First-principles data

Q: What does r2SCAN give for rhombohedral InAlSb$_{2}$ (R3m) (under biaxial strain of +2% in the (0001) plane) (remark: without LO-TO splitting)?
A: The maximum zone-center phonon frequency (no LO-TO splitting) is 307 cm⁻¹.

Task: estimate the PET-OMat-S (machine-learned potential) result for Ni3Pt5Si4 (C2) (remark: without LO-TO splitting).
Answer: maximum zone-center phonon frequency (no LO-TO splitting) 423 cm⁻¹

Q: What does MACE-MPA-0 (machine-learned potential) give for Y3Pd2Mg7 (R-3m) (remark: without LO-TO splitting)?
A: The maximum zone-center phonon frequency (no LO-TO splitting) is 325 cm⁻¹.

Task: estimate the HSE06 result for La3Sn4Ge2 (C2/m) (remark: without LO-TO splitting).
Answer: maximum zone-center phonon frequency (no LO-TO splitting) 180 cm⁻¹

Q: What does PET-OMAD-S+D3(BJ) (machine-learned potential) give for monoclinic C$_{12}$H$_{16}$HgN$_{2}$S$_{8}$ (C2/m) (remark: without LO-TO splitting)?
A: The maximum zone-center phonon frequency (no LO-TO splitting) is 3086 cm⁻¹.

Q: What does PBEsol give for C15 ZrCo$_{2}$ (Fd$\bar{3}$m) (remark: without LO-TO splitting)?
A: The maximum zone-center phonon frequency (no LO-TO splitting) is 313 cm⁻¹.

Q: What does GAM give for cubic Au$_{3}$PS$_{4}$ (P$\bar{4}$3m) (remark: without LO-TO splitting)?
A: The maximum zone-center phonon frequency (no LO-TO splitting) is 470 cm⁻¹.

Task: estimate the vdW-DF2 result for gray selenium ([11$\bar{2}$0] axis strained uniaxially by +4.5%) (remark: without LO-TO splitting).
Answer: maximum zone-center phonon frequency (no LO-TO splitting) 193 cm⁻¹
Experiment gives unstrained Se (P3221) a highest zone-centre phonon of 237 cm⁻¹ (Raman-active A1 mode).

Q: What does PBEsol give for orthorhombic antimony trioxide (Sb$_{2}$O$_{3}$) (Pccn) ([001] axis strained uniaxially by -2.25%) (remark: without LO-TO splitting)?
A: The maximum zone-center phonon frequency (no LO-TO splitting) is 654 cm⁻¹.
Experimentally, unstrained Sb2O3 (Pccn) has a highest zone-centre phonon of 683 cm⁻¹ (by Raman scattering).

Task: estimate the PBEsol result for rhombohedral zinc metasilicate (ZnSiO$_{3}$) (R32) ((0001) in-plane biaxial strain of -1.5%, no out-of-plane cell relaxation) (remark: without LO-TO splitting).
Answer: maximum zone-center phonon frequency (no LO-TO splitting) 825 cm⁻¹

Task: estimate the PET-MAD-S 1.6 (machine-learned potential) result for tetragonal La$_{3}$Ni$_{2}$C$_{6}$ (I4/mmm) (remark: without LO-TO splitting).
Answer: maximum zone-center phonon frequency (no LO-TO splitting) 572 cm⁻¹

Task: estimate the PET-OMat-S (machine-learned potential) result for rhombohedral Nb$_{2}$Mo$_{5}$ (R$\bar{3}$m) (remark: without LO-TO splitting).
Answer: maximum zone-center phonon frequency (no LO-TO splitting) 244 cm⁻¹

Task: estimate the PBEsol result for CaHgPH (R-3m) (remark: without LO-TO splitting).
Answer: maximum zone-center phonon frequency (no LO-TO splitting) 1185 cm⁻¹

Task: estimate the r2SCAN result for Cu2NiSn (P4/mmm) (remark: without LO-TO splitting).
Answer: maximum zone-center phonon frequency (no LO-TO splitting) 222 cm⁻¹

Task: estimate the MACE-MPA-0 (machine-learned potential) result for CdSbS2Cl (C2/m) (remark: without LO-TO splitting).
Answer: maximum zone-center phonon frequency (no LO-TO splitting) 317 cm⁻¹

Q: What does r2SCAN+D3(BJ) give for triclinic C$_{4}$H$_{12}$Br$_{6}$O$_{4}$Ta$_{2}$ (P$\bar{1}$) (remark: without LO-TO splitting)?
A: The maximum zone-center phonon frequency (no LO-TO splitting) is 3169 cm⁻¹.

Q: What does SevenNet-0 (machine-learned potential) give for V2Au (C2/m) (remark: without LO-TO splitting)?
A: The maximum zone-center phonon frequency (no LO-TO splitting) is 299 cm⁻¹.

Task: estimate the SevenNet-l3i5 (machine-learned potential) result for hexagonal UReB$_{3}$ (P6$_{3}$/mmc) (under biaxial strain of +3.6% in the (0001) plane) (remark: without LO-TO splitting).
Answer: maximum zone-center phonon frequency (no LO-TO splitting) 768 cm⁻¹

Task: estimate the PBEsol result for B1 potassium chloride (remark: without LO-TO splitting).
Answer: maximum zone-center phonon frequency (no LO-TO splitting) 139 cm⁻¹
As measured, it has a highest zone-centre phonon of 145.4 cm⁻¹.

Task: estimate the PBEsol result for cubic cesium hexafluorostannate (Cs$_{2}$SnF$_{6}$) (Fm$\bar{3}$m) (remark: without LO-TO splitting).
Answer: maximum zone-center phonon frequency (no LO-TO splitting) 540 cm⁻¹

Task: estimate the MACE-MPA-0 (machine-learned potential) result for trigonal Ni$_{2}$PdCuSn$_{4}$ (P$\bar{3}$m1) (remark: without LO-TO splitting).
Answer: maximum zone-center phonon frequency (no LO-TO splitting) 212 cm⁻¹

Q: What does r2SCAN+D3(BJ) give for triclinic C$_{4}$H$_{12}$F$_{4}$O$_{2}$Se$_{2}$Sn$_{2}$ (P$\bar{1}$) (at p = 4 GPa) (remark: without LO-TO splitting)?
A: The maximum zone-center phonon frequency (no LO-TO splitting) is 3223 cm⁻¹.

Task: estimate the PET-MAD-S 1.6+D3(BJ) (machine-learned potential) result for tetragonal NaCd$_{2}$InS$_{4}$ (I$\bar{4}$2m) (remark: without LO-TO splitting).
Answer: maximum zone-center phonon frequency (no LO-TO splitting) 324 cm⁻¹

Q: What does SevenNet-l3i5 (machine-learned potential) give for tetragonal Y$_{2}$MnPt$_{4}$As$_{3}$ (P$\bar{4}$m2) (remark: without LO-TO splitting)?
A: The maximum zone-center phonon frequency (no LO-TO splitting) is 227 cm⁻¹.

Q: What does SevenNet-0 (machine-learned potential) give for Pb2ZnSe2Te (I-4m2) (remark: without LO-TO splitting)?
A: The maximum zone-center phonon frequency (no LO-TO splitting) is 154 cm⁻¹.

Q: What does PET-OMat-S (machine-learned potential) give for tetragonal Fe$_{2}$Ru$_{9}$Pd (P4/mmm) (remark: without LO-TO splitting)?
A: The maximum zone-center phonon frequency (no LO-TO splitting) is 233 cm⁻¹.

Q: What does SevenNet-0 (machine-learned potential) give for orthorhombic TaMoRuRh$_{5}$ (Pmm2) (remark: without LO-TO splitting)?
A: The maximum zone-center phonon frequency (no LO-TO splitting) is 165 cm⁻¹.

Task: estimate the PET-OMat-S+D3(BJ) (machine-learned potential) result for cubic KCaHgSb (P$\bar{4}$3m) (remark: without LO-TO splitting).
Answer: maximum zone-center phonon frequency (no LO-TO splitting) 203 cm⁻¹

Task: estimate the PET-OMAD-S (machine-learned potential) result for tetragonal Pd$_{5}$SnPb (P4/mmm) (remark: without LO-TO splitting).
Answer: maximum zone-center phonon frequency (no LO-TO splitting) 205 cm⁻¹

Task: estimate the rev-vdW-DF2 result for tetragonal Al$_{2}$PAs (P$\bar{4}$m2) (remark: without LO-TO splitting).
Answer: maximum zone-center phonon frequency (no LO-TO splitting) 404 cm⁻¹

Q: What does PET-OMat-S (machine-learned potential) give for triclinic Ag$_{2}$CdBr$_{2}$I$_{2}$ (P1) (remark: without LO-TO splitting)?
A: The maximum zone-center phonon frequency (no LO-TO splitting) is 156 cm⁻¹.

Q: What does PBEsol give for orthorhombic In$_{3}$GaP$_{4}$ (Amm2) (under biaxial strain of +2.25% in the (001) plane) (remark: without LO-TO splitting)?
A: The maximum zone-center phonon frequency (no LO-TO splitting) is 331 cm⁻¹.